Simulation summary

| compound | symmetry | system | method | result | measured |
|---|---|---|---|---|---|
| rhodium aluminum germanide (RhAl6Ge2) | #189 | - | HISS | D(E) averaged from about 0.2 eV below to about 0.2 eV above E_F 0.146 states/eV per atom | - |
| cadmium nitride (CdN6) | #5 | - | r²SCAN | hole effective mass (harmonic mean over directions) 2.363 m0; ω_max(Γ) of the simulation cell 2187 cm^-1 | - |
| Te4Sb3AsBr4 | #8 | - | rVV10 | bulk elastic modulus 24 GPa | - |
| Ru2W2CN | #6 | - | LDA | D(E) averaged from about 0.2 eV below to about 0.2 eV above E_F 0.480 states/eV per atom | - |
| zinc mercury telluride (ZnHg2Te3) | #119 | - | HSE06 | calculated smallest valence-to-conduction band gap at the same k-point 0.546 eV | - |
| molybdenum nitride (MoN2) | #187 | biaxial ε_∥ = -1%, (0001) plane | B1WC | E(ε) − E(0) 4.535 meV/atom; average of the two in-plane principal stresses (tension taken as positive) -7.442 GPa | - |
| niobium sulfide (NbS) | #187 | - | PBEsol+DMFT | largest long-lived d-shell local moment in the paramagnetic state 0.103 Bohr magnetons; max. d-shell μ_inst 1.719 Bohr magnetons; quasiparticle mass renormalization 1.120 | - |
| Sb2S2Se | #166 | biaxial ε_∥ = -2.25%, (0001) plane | r2SCAN+rVV10 | average of the two in-plane principal stresses (tension taken as positive) -2.606 GPa | - |
| copper gold bismuth selenide (Cu2AuBiSe4) | #121 | - | SevenNet-0 (machine-learned potential) | Hill shear modulus 6.42 GPa; modulus of elasticity (Hill average) 18.53 GPa; single-crystal elastic constant C11 59.27 GPa; single-crystal elastic constant C12 52.36 GPa; single-crystal elastic constant C13 52.96 GPa; single-crystal elastic constant C33 64.07 GPa | - |
| lanthanum niobium oxide (LaNbO4) | #216 | - | HSE06 | calculated smallest valence-to-conduction band gap at the same k-point 5.968 eV | LaNbO4 (C2/c): optical gap = 4.35 eV (from a fit that allows for excitons, at an unstated temperature, by diffuse reflectance, on a powder) |
| ScBa2AsS6 | #225 | - | r²SCAN | D(E) averaged from about 0.4 eV below to about 0.4 eV above E_F 0.544 states/eV per atom | - |
| GaAl2As2Sb | I-4m2 | at 6 GPa | PET-OMat-S (machine-learned potential) | directionally averaged lattice thermal conductivity κ_L at 300 K 22.18 W/m·K; 300 K lattice thermal conductivity (LTC) transverse to the c axis 25.41 W/m·K; average κ_L at 300 K (isotopically pure) 22.47 W/m·K | - |
| Pd-Ag-Zn compound Pd2AgZn | #225 | under an applied pressure of 12 GPa | PET-OMAD-S (machine-learned potential) | atomic volume 13.8 Å³/atom | - |
| cobalt nickel germanide (Co2NiGe2) | #160 | +1.6% strain applied along the [11-20] axis | HSE06 | D(E) averaged from about 0.2 eV below to about 0.2 eV above E_F 0.340 states/eV per atom; E(ε) − E(0) 1.740 meV/atom; longitudinal stress in uniaxial tension (+) or compression (−) 2.927 GPa | - |
| SnMg2GeAs4 | #82 | - | PET-MAD-S 1.6 (machine-learned potential) | formation energy from the elements -0.37 eV per atom | - |
| Ti3CN2 | Immm | - | LDA | D(E) averaged from about 0.2 eV below to about 0.2 eV above E_F 0.363 states/eV per atom | - |